Computed values

Compound, Symmetry, System, experiment, Theory, Remark, Result
TiPb2SiO6, "P4/mmm, No. 123", at 5 gigapascals, -, DFT (PBE), -, dilatation ΔV/V -2.530 %
Ni2PdRu2Si10, "R3m, No. 160", -, -, PET-OMat-S (machine-learned potential), -, C44 33.03 GPa; ν (Hill average) 0.417; v_L (polycrystal) 5.790 km/s; transverse acoustic velocity v_T in polycrystalline form 2.186 km/s; Debye temperature from elastic wave velocities 301.5 K
Co3NiSi8, Pmmm, +3% uniaxial strain along [100], -, GFN1-xTB (tight binding), -, mean atomic volume 14.0 Å3/atom
ordered Mg0.4Zn0.6Se0.4Te0.6, "R3m, No. 160", -, -, PET-OMAD-S (machine-learned potential), -, E_form -0.68 eV atom⁻¹
w-boron nitride, "P63mc, No. 186", under uniaxial strain of +3% in the [0001] direction, "unstrained BN (hexagonal layered (h-BN), P63/mmc): highest zone-centre phonon = 1365 cm⁻¹ (powder, Raman spectroscopy)", PBE+D3(BJ), without LO-TO splitting, highest optical phonon frequency at Γ 1099 cm^-1
rhombohedral tungsten disulphide, -, under uniaxial strain of -1.6% in the [11-20] direction, "unstrained WS2 (3R, R3m): smallest direct gap = 2.06 eV (77 K, A exciton transition energy, exciton binding not added)", HSE06@PBE, -, theoretical minimum direct band gap 2.550 eV
Al3AsSb2, "P3m1, No. 156", "-3% (10-10) biaxial strain, out-of-plane dimension fixed", -, DFT (PBEsol), -, average electron effective mass 0.13 mₑ
ordered In0.5Al0.5P, "P3m1, No. 156", lattice parameters set to GaAlP2 values, -, DFT (PBE), -, frequency of the lowest Γ-point optical mode (negative values denote imaginary frequencies) 53.86 cm^-1; average electronic part of the relative permittivity 8.893
platinum(IV) sulfide (PtS2), "P-3m1, No. 164", under uniaxial strain of -1.5% in the [11-20] direction, -, DFT-LDA, -, frequency of the lowest Γ-point optical mode (negative values denote imaginary frequencies) 293.5 cm^-1
Ni2Pt, "Cmcm, No. 63", -, -, r2SCAN meta-GGA, doubtful: it includes the strain energy of another functional's geometry, E_form -0.08 eV atom⁻¹
silver aluminium telluride (AgAlTe2), "P-3m1, No. 164", under biaxial strain of +1.5% in the (0001) plane, unstrained AgAlTe2 (I-42d): volume = 29.31 Å³/atom (diffraction), PW91, -, mean atomic volume 25.8 Å3/atom
Ru2CoSi6, "Immm, No. 71", -, -, DFT-LDA, -, density of states within about 0.2 eV of the Fermi energy 0.325 states/eV per atom